Sr6GaN5 in P63/mcm; evGW0; calculated band gap: 1.35 eV
triclinic BaBiBS4 in P-1; r2SCAN; calculated band gap: 2.33 eV [expt.: BaBiBS4 (C2/m): band gap 2.34 eV (experimental value quoted from Geng et al.)]
tetragonal In2TeS2 in I41md; HSE06; calculated band gap: 2.51 eV
tetragonal Mn2Pd4GaSb in P4/mmm; r2SCAN; calculated band gap: 0.00 eV
tetragonal NbBO4 in I41/amd; DD-r2SCANH with spin-orbit coupling; calculated band gap: 4.71 eV
tetragonal SmMg2H7 in P41212; HSE06+D3 (remark: 4f levels left out); calculated band gap: 3.30 eV
triclinic Sb2OS2 in P-1; HSE06+D3; calculated band gap: 1.79 eV
tetragonal Li2MgZrO4 in I-4m2; HSE06; calculated band gap: 4.71 eV
trigonal CaBi2O6 in P-31m; HSE06; calculated band gap: 2.63 eV
HgGa4As4Se in Cm; G0W0 with spin-orbit coupling; calculated band gap: 0.86 eV
monoclinic Sr2O(SO4) in C2/m; r2SCAN0; calculated band gap: 5.66 eV
rhombohedral Sr3Nb2O8 in R-3m; HSE06; calculated band gap: 5.86 eV
triclinic Y9U5O28 in P-1; HSE06; calculated band gap: 2.42 eV
rhombohedral Ba4ZrO6 in R-3c; r2SCAN0; calculated band gap: 5.52 eV
monoclinic K2Dy(CO3)(PO4) in P21/m; r2SCAN (remark: 4f levels left out); calculated band gap: 5.09 eV
monoclinic Ba6AgO2 in C2/m; HSE06; calculated band gap: 0.00 eV
rhombohedral Bi2SeS2 in R-3m; HSE06+D3; calculated band gap: 1.23 eV
trigonal SrMg2As2 in P-3m1; HSE06; calculated band gap: 1.95 eV
monoclinic Ag2ZnIn2S5 in Cm; HSE06; calculated band gap: 1.24 eV
orthorhombic YMoN3 in Pna21; DD-r2SCANH with spin-orbit coupling; calculated band gap: 1.98 eV
NiPtF6 in R-3; HSE06; calculated band gap: 4.27 eV
Na2SeO4 in Fddd; HSE06; calculated band gap: 5.70 eV
rhombohedral V3Cr3Si2 in R32; r2SCAN; calculated band gap: 0.00 eV
bcc Cr; r2SCAN; calculated band gap: 0.00 eV [expt.: band gap 0 eV (bcc, a metal, no gap)]